Sn₂PbBaO₆ (#107) | GGA-PBEsol (remark: doubtful) | hole mass (harmonic mean over directions) 1.214 m_e
ZrSiO₄ (#216), under an applied pressure of 1.5 GPa | B3LYP | theoretical smallest direct gap 6.683 eV
RbCsI₂ (#123) | PBE+D3(BJ) | bulk modulus 13 GPa
ZrSn₂Te₄Se₂, two-dimensional crystal | r²SCAN | work function 5.4 eV
CrLi₃S₄ (#215) | BLYP | elastic constant C44 3.46 GPa | largest spin moment on one atom 1.098 μB | Poisson's ratio (Hill average) 0.273
MnFe2Pd3Ni6 (Pmm2), +2.4% biaxial strain in the (001) plane, other dimensions held | vdW-DF-C09 | density of states within about 0.4 eV of the Fermi level 0.835 states/eV per atom | spin polarisation near the Fermi level -45.80 % | largest spin moment on one atom 3.460 μB
Ti₂SrBaO₆ (#99), (001) biaxial strain, ε = +3% | optB88-vdW | volume 13 Å³/atom
CoPd2Fe (P4/mmm) | EAM (force field) | lowest optical phonon at the zone centre (negative if imaginary) 135.9 cm⁻¹
rock-salt YSe, (001) biaxial strain, ε = +2.4% | GGA-PBEsol (remark: without LO-TO splitting) | top optical phonon 221 cm-1
wurtzite BeO, (101̄0) biaxial strain, ε = +2.4% | GGA-PBEsol | volume 7 Å³/atom; vs experiment: unstrained BeO (P63mc): volume = 6.90 Å³/atom (diffraction)
GaSb | GGA-PBEsol | shear modulus (Hill average) 30.76 GPa | Young's modulus (Hill average) 76.91 GPa | elastic constant C11 80.44 GPa | elastic constant C12 36.71 GPa | elastic constant C44 38.67 GPa | Poisson's ratio (Hill average) 0.250; vs experiment: shear modulus = 34.2 GPa (isotropic average of measured elastic constants), Young's modulus = 85 GPa (polycrystal, 298 K), C11 = 89.7 GPa (302 K, ultrasonic pulse-echo), C12 = 40.4 GPa (single crystal, 298 K, adiabatic), C44 = 43.2 GPa (300 K), Poisson's ratio = 0.31 (zincblende)
thortveitite-type In2Ge2O7 (C2/m), +1.6% uniaxial strain along [100] | PET-OMat-S (machine-learned potential) | energy relative to the unstrained cell 1.327 meV/atom | uniaxial stress, positive in tension 1.976 GPa
Ti₂CaBaO₆ (#123), (110) biaxial strain, ε = +4.5% | rigid-ion Morse (force field) | volume 13 Å³/atom
Sb2Se3 (Pnma), -0.5% uniaxial strain along [001] | PBE+D3(BJ) | longest distance from Se to its first shell of neighbours 2.789 Å | mean transverse strain 0.157 %
GaAs, -1% strain applied along the [111] axis | GGA-PBEsol | lowest optical phonon at the zone centre (negative if imaginary) 264.1 cm⁻¹
Li2BiSbTe4 (Pmma) | GGA-PBE | energy of formation -0.4 eV/atom
chalcopyrite ZnGeAs₂, (001) biaxial strain, ε = +4.5% | r²SCAN | strain normal to the (001) plane -4.311 %
SnMoS₄, two-dimensional crystal, constrained to the ZrSnS₄ lattice | GGA-PBEsol (remark: doubtful) | density of states within about 0.2 eV of the Fermi level 0.386 states/eV per atom
MgSn5O6 (P4mm), +0.8% biaxial strain in the (001) plane | r²SCAN+D3(BJ) | volume 17 Å³/atom
W2S3Se, sheet, +4% biaxial strain in its plane | GGA-PBE (remark: doubtful) | ionization energy 5.5 eV
Na2TaNbO6 (R-3), -1% uniaxial strain along [0001] | PET-MAD-S 1.6 (machine-learned potential) | energy relative to the unstrained cell 0.763 meV/atom | uniaxial stress, positive in tension -2.038 GPa
NbV₂RuO₈ (#8), +0.75% strain applied along the [001] axis | GGA-PBE | density of states within about 0.4 eV of the Fermi level 0.331 states/eV per atom | spin polarisation near the Fermi level 50.52 % | largest spin moment on one atom 0.807 μB
YLaO₃ (#156) | r²SCAN | theoretical smallest direct gap 4.896 eV
Bi₂Y₂AsCl (#156) | vdW-DF-cx | theoretical band gap 0.0 eV